| formula | space group | system | theory | remark | highest optical phonon frequency at Γ [cm⁻¹] | measured |
|---|---|---|---|---|---|---|
| monoclinic PbSnSSe | C2/m | - | DFT (PBEsol) | without LO-TO splitting | 200 | - |
| BaCdSe2 | P63/mmc | - | DFT (PBEsol) | without LO-TO splitting | 177 | - |
| monoclinic InGa3NAs3 | Pm | biaxially strained by +2% in the (010) plane | SevenNet-0 (machine-learned potential) | without LO-TO splitting | 394 | - |
| TiPtAuLi | I-4m2 | on the lattice of TiPtAuCu | DFT (PBEsol) | without LO-TO splitting | 456 | - |
| 1T-niobium diselenide | P-3m1 | +5.4% [11-20]/[0001] shear strain | r2SCAN+D3(BJ) | without LO-TO splitting | 311 | - |
| trigonal AlGeO3 | P-31m | - | r2SCAN meta-GGA | without LO-TO splitting | 822 | - |
| trigonal GaPSiSe | P3m1 | - | PBEsol+D3(BJ) | without LO-TO splitting | 471 | - |
| PMCA CZTS | - | biaxially strained by -3.6% in the (001) plane | DFT-LDA | without LO-TO splitting | 344 | unstrained Cu2ZnSnS4 (I-4): highest zone-centre phonon 352 cm⁻¹ (single crystal, polarised Raman scattering) |
| tetragonal Mg3BN3 (magnesium boron nitride) | P4/mmm | biaxially strained by -3% in the (001) plane | r2SCAN meta-GGA | without LO-TO splitting | 1801 | - |
| Al3BP3As | Pmm2 | +1.5% biaxial strain in the (001) plane, other dimensions held | r2SCAN meta-GGA | without LO-TO splitting | 615 | - |
| orthorhombic Cs4Na2Li2TeSe3 | Fmm2 | under 4.5 GPa | r2SCAN meta-GGA | without LO-TO splitting | 338 | - |
| rock-salt rubidium chloride | Fm-3m | - | PET-OMAD-S (machine-learned potential) | without LO-TO splitting | 111 | RbCl (Fm-3m): highest zone-centre phonon 118 cm⁻¹ (film, far-infrared transmission) |
| rhombohedral ScGa2AlO6 | R-3 | - | MACE-MPA-0 (machine-learned potential) | without LO-TO splitting | 654 | - |
| KAgF2 | P63/mmc | - | r2SCAN meta-GGA | without LO-TO splitting | 350 | - |
| trigonal SrCl2 (strontium chloride) | P-3m1 | - | rev-vdW-DF2 | without LO-TO splitting | 175 | - |
| MoPt3 | I4/mmm | - | DFT (PBEsol) | without LO-TO splitting | 185 | - |
| Cd4S3Te | Cm | -1.5% uniaxial strain along [100] | DFT (PBEsol) | without LO-TO splitting | 280 | - |
| tetragonal Hf5Hg | P4/mmm | - | MACE-MPA-0 (machine-learned potential) | without LO-TO splitting | 121 | - |
| triclinic Al2SeSI2 | P-1 | - | DFT-LDA | doubtful: it relaxed to a cell whose proportions differ from the given one's by over 8%; without LO-TO splitting | 446 | - |
| tetragonal AgCdSbO4 | I-4 | with the lattice vectors of AgZnSbO4 | MACE-MPA-0 (machine-learned potential) | without LO-TO splitting | 700 | - |
| orthorhombic InGa3PSb3 | Pmm2 | - | r2SCAN meta-GGA | without LO-TO splitting | 310 | - |
| triclinic TlTeS | P1 | - | r2SCAN meta-GGA | without LO-TO splitting | 330 | - |
| hexagonal W2AlC | P63/mmc | (10-10) in-plane biaxial strain of -2.25%, no out-of-plane cell relaxation | DFT (PBEsol) | without LO-TO splitting | 746 | - |
| tetragonal TiGeO4 | I41/a | - | DFT (PBEsol) | without LO-TO splitting | 789 | - |
| tetragonal Sr4CdS5 | I4/mmm | - | SevenNet-l3i5+D3(BJ) (machine-learned potential) | without LO-TO splitting | 320 | - |
| AgCu2AsTe4 | I-42m | -0.8% biaxial strain in the (001) plane | r2SCAN meta-GGA | without LO-TO splitting | 196 | - |
| tetragonal BaScSiF | P4/nmm | biaxially strained by +0.75% in the (100) plane | MACE-MPA-0 (machine-learned potential) | without LO-TO splitting | 289 | - |
| Ni3ZnC | Pm-3m | +1.6% biaxial strain in the (001) plane | HSE06 hybrid DFT | without LO-TO splitting | 607 | - |
| PdNO2Cl6 | Cmmm | at 1.5 GPa | r2SCAN+D3(BJ) | without LO-TO splitting | 2392 | - |
| orthorhombic Co6Zn3Si2Ge | Cmmm | biaxially strained by +2% in the (001) plane | HSE06 hybrid DFT | without LO-TO splitting | 360 | - |
| hexagonal SrAg5 | P6/mmm | biaxially strained by -3% in the (11-20) plane | r2SCAN meta-GGA | without LO-TO splitting | 199 | - |
| orthorhombic Sr2CuO3 (distrontium cuprate) | Immm | biaxially strained by +1.2% in the (001) plane | HSE12 | without LO-TO splitting | 505 | - |